{"compound": "Al6Lu2Pd", "space_group": "P-3m1", "method": "OFR2", "formation energy [eV per atom]": -0.5}
{"compound": "Co4FeMn", "space_group": "P6/mmm", "system": "uniaxially strained by +2.4% along [0001]", "method": "PBEsol+DMFT", "calculated band gap [eV]": 0.0}
{"compound": "Ga5In3S3Se5", "space_group": "P3m1", "system": "at 4 gigapascals", "method": "HSE06+D3(BJ)", "volume [Å³ per atom]": 22}
{"compound": "LaMg3", "space_group": "Fm-3m", "method": "rSCAN", "volume [Å³ per atom]": 26, "experimental value": "volume = 26.16 Å³/atom (diffraction)"}
{"compound": "MgZnCdHgSe4", "space_group": "I-4", "method": "PBEsol+U", "remark": "doubtful: it includes the strain energy of another functional's geometry", "energy of mixing from Mg2CdHgSe4 and Zn2CdHgSe4 in the I-42m structure [meV/atom]": 0.274}
{"compound": "PtPd3", "space_group": "R-3m", "method": "PBEsol", "calculated band gap [eV]": 0.0}
{"compound": "GeMoN4Na2", "space_group": "I-4", "system": "uniaxially strained by -1.6% along [001]", "method": "PET-OMat-S+D3(BJ) (machine-learned potential)", "energy relative to the unstrained cell [meV/atom]": 0.647, "uniaxial stress, positive in tension [GPa]": -0.898}
{"compound": "AlAsSeSi", "space_group": "P3m1", "method": "r2SCAN+D3(BJ)", "electron effective mass [electron masses]": 0.47}